First-principles data

Task: estimate the HLE16 result for CaCu2SiSe4 (space group I-42m, No. 121) (remark: doubtful).
Answer: electron effective mass 0.42 m₀

Q: What does DFT-r2SCAN give for NbZr2TiN4 (space group Pmm2, No. 25)?
A: The volume is 11.0 Å^3/atom.

Q: What does WC give for Heusler HfNi2Ga (lattice fixed to that of TiNi2Ga)?
A: The total magnetic moment per atom is 0.00 μB per atom.

Q: What does DFT-PBEsol give for Ba2CuZnGa2 (space group P-6m2, No. 187)?
A: The electron-phonon resistivity at 300 K is 82.7 micro-ohm cm.

Q: What does DFT-PBEsol give for BiInO3 (space group Pna2_1, No. 33) (ε_biax = +0.5% in the (010) plane)?
A: The volume is 14.1 Å^3/atom.
Measurements on unstrained BiInO3 (Pna21) find a volume of 13.99 Å³/atom (diffraction).

Q: What does DFT-PBEsol give for MgCd3S3Se (space group P3m1, No. 156) ((0001) plane strained biaxially by +2.4%, remaining dimensions unchanged)?
A: The ΔE vs. the undeformed cell is 11.10 meV per atom and the average in-plane normal stress (+ tensile, − compressive) is 2.825 GPa.

Q: What does BEEF-vdW give for MgCdSSe (space group P6_3mc, No. 186) (remark: without LO-TO splitting)?
A: The highest-frequency Γ mode without LO–TO splitting is 328 1/cm.

Task: estimate the PBEsol+DMFT result for V2AlC MAX phase (space group P63/mmc) (-3% uniaxial strain along [11-20]).
Answer: calculated band gap 0.00 eV
As measured, unstrained V2AlC (MAX phase, P63/mmc) has a band gap of 0 eV (a metal, no gap).

Task: estimate the DFT-r2SCAN result for LiAg2BiCl6 (space group R3, No. 146).
Answer: lowest optical phonon frequency at Γ (imaginary shown as negative) 35.15 1/cm, ε∞ (isotropic average) 3.869, mean long-wavelength refractive index 1.967 and optical anisotropy Δn (ne − no) -0.049

Task: estimate the DFT-PBEsol result for LaAuZnGa2 (space group I-4m2, No. 119).
Answer: B0 94 GPa

Task: estimate the PET-OMAD-S (machine-learned potential) result for α-Li2O ([001] axis strained uniaxially by +3%).
Answer: volume 8.2 Å^3/atom
In the lab, unstrained Li2O (Fm-3m) shows a volume of 8.19 Å³/atom (diffraction).

Q: What does r2SCANh give for Zn2GeSiSb3As (space group P1, No. 1)?
A: The volume is 26.2 Å^3/atom.

Task: estimate the DFT-HSE06 result for Sr3CaCu2 (space group P4/mmm).
Answer: density of electronic states g(E) within roughly 0.2 eV on either side of the Fermi level 0.837 states/eV per atom, VRH shear modulus G 10.47 GPa, Young's modulus (Voigt–Reuss–Hill average) 26.63 GPa, elastic stiffness coefficient c11 44.56 GPa, elastic stiffness coefficient c12 4.19 GPa and elastic stiffness coefficient c13 9.92 GPa

Q: What does DFT-PBEsol give for RuPdGe2 (space group P4/mmm)?
A: The B0 is 183 GPa.

Task: estimate the DFT-r2SCAN result for HfAgSi (space group P-6m2, No. 187).
Answer: ρ0 × λ (∥ c) 13.06 10⁻¹⁶ Ω m²

Task: estimate the DFT-HSE06 result for RbLaS2 (space group R-3m, No. 166).
Answer: calculated minimum direct band gap 3.757 eV

Task: estimate the EV93 result for BaSrSbF (space group P4/nmm, No. 129).
Answer: directionally averaged hole effective mass (harmonic mean) 0.866 m₀

Q: What does DFT-PBEsol give for WNb3C3 (space group R3m, No. 160)?
A: The B0 is 295 GPa.

Task: estimate the AM05+SOC result for KScS2 (space group P-3m1, No. 164).
Answer: calculated minimum direct band gap 2.200 eV

Q: What does BEEF-vdW give for Nb4InSiC2 (space group P-6m2, No. 187)?
A: The calculated band gap is 0.00 eV.

Q: What does PBEsol+DMFT give for 2H-CuAlO2 (12 GPa)?
A: The maximum dynamically screened moment of a d shell in the paramagnetic state is 0.006 μ_B and the largest instantaneous d-shell moment m_inst is 0.376 μ_B.

Task: estimate the PET-OMat-S (machine-learned potential) result for Sr2RuRhGe2 (space group P-4m2, No. 115) (remark: doubtful: it relaxed to a cell whose proportions differ from the given one's by over 8%).
Answer: lowest optical phonon frequency at Γ (imaginary shown as negative) 89.37 1/cm

Task: estimate the DFT-PBEsol result for CoPt (space group Pmma, No. 51) (remark: not the ground state).
Answer: B0 247 GPa

Task: estimate the LDA (VWN) result for MoSi5C6 (space group P3m1, No. 156).
Answer: calculated band gap 0.00 eV